Calculated properties

With PBE, we obtain for VMoO$_5$ (space group I4mm) a mean atomic volume of 17 A^3/atom. Experimentally, VMoO5 (P4/n) has a volume of 13.30 Å³/atom (diffraction).

Calculations on Sc2GeSiO7 (space group Cm) with r2SCAN yield a mean atomic volume of 12 A^3/atom.